Bi2O3 in P63mc, compare: structure | DFT-LDA | volume in LDA: 14.44 Å³ per atom | formation energy in LDA: -1.429 eV per atom; vs lab value: Bi2O3 (P-421c): volume = 16.91 Å³/atom (diffraction); Bi2O3 (P21/c): formation enthalpy = -573.9 kJ/mol
pyrochlore indium digermanate | r2SCAN meta-GGA | shear modulus: 98 GPa | Young's modulus: 257 GPa
Cu2CTe3 in P3121 | r2SCAN+rVV10 | volume: 25.2 Å³/atom
Ca2SnS4 in P-1 | r2SCAN+rVV10 | theoretical least direct gap: 1.17 eV
ilmenite TiSnO<sub>3</sub> | r2SCAN meta-GGA | shear modulus: 24 GPa | Young's modulus: 57 GPa
Zn<sub>3</sub>Fe<sub>2</sub>SiS<sub>8</sub> in P2<sub>1</sub> | r2SCAN meta-GGA | largest atomic moment: 3.44 μB | magnetisation: 0.00 T | lead of parallel spins over the best other order: -443 meV per magnetic atom
K<sub>3</sub>Mg<sub>3</sub>Mn<sub>2</sub>Zn<sub>7</sub>SbP<sub>8</sub> in Cm | r2SCAN meta-GGA | twist of the spin spiral: 360 ° per nm | period of the spin spiral: 10 Å | angle from collinear of the spiral's nearest spins that turn: 73 °
LiCu3Ga4S8 in P-4 | r2SCAN meta-GGA | net moment: 0.00 μB/atom
Zn<sub>2</sub>Al<sub>2</sub>PN<sub>5</sub> in Pmmn | r2SCAN+rVV10 | volume: 10.2 Å³/atom
Cs<sub>2</sub>SbBrCl<sub>5</sub> in I4<sub>1</sub>/amd, (111) surface plane | r2SCAN meta-GGA | work function: 5.39 eV
La<sub>3</sub>ScGe<sub>3</sub> in C2/c | r2SCAN meta-GGA | volume: 27.6 Å³/atom
CoRh2O4 in Fd-3m | r2SCAN+U | energy of formation: -1.11 eV/atom
MgTeO<sub>4</sub> in P2<sub>1</sub>/c | HSE06 hybrid DFT | theoretical band gap: 3.35 eV
YNb3O6 in R32 | r2SCAN meta-GGA | volume: 12.8 Å³/atom
Mn<sub>2</sub>Fe<sub>3</sub>Ge<sub>3</sub> in Cmcm | r2SCAN meta-GGA | volume: 13.3 Å³/atom
FeAgAl2 in P4/nmm | r2SCAN meta-GGA | energy of formation: -0.18 eV/atom
ZrWO<sub>4</sub> in P2<sub>1</sub>/c | r2SCAN meta-GGA | volume: 11.5 Å³/atom
MgThN2 in R-3m | HSE06 hybrid DFT | theoretical least direct gap: 3.19 eV
LaVP<sub>2</sub> in Pbcm | r2SCAN+rVV10 | energy of formation: -1.27 eV/atom
Fe<sub>5</sub>Co<sub>4</sub>Ge in R-3m | r2SCAN meta-GGA | largest atomic moment: 2.98 μB | magnetisation: 2.04 T | size of the spin polarisation at Fermi level: 41 % | lead of parallel spins over the best other order: 51 meV per magnetic atom
Cu6FeSbO8 in C2/m | r2SCAN+U | density: 5.90 g/cm³ | energy above competing phases: 74 meV/atom
Mn3Fe2Pt3 in R-3m | r2SCAN meta-GGA | density: 12.44 g/cm³ | energy above competing phases: 308 meV/atom | cohesive energy: 4.77 eV/atom | states at Fermi level: 0.67 per eV per atom
VTcO<sub>3</sub> in R3c | r2SCAN meta-GGA | density: 6.42 g/cm³ | energy above competing phases: 40 meV/atom | cohesive energy: 5.95 eV/atom | states at Fermi level: 0.06 per eV per atom
TlGeSe<sub>3</sub> in P1 | r2SCAN meta-GGA | density: 5.73 g/cm³ | energy above competing phases: 27 meV/atom | cohesive energy: 3.06 eV/atom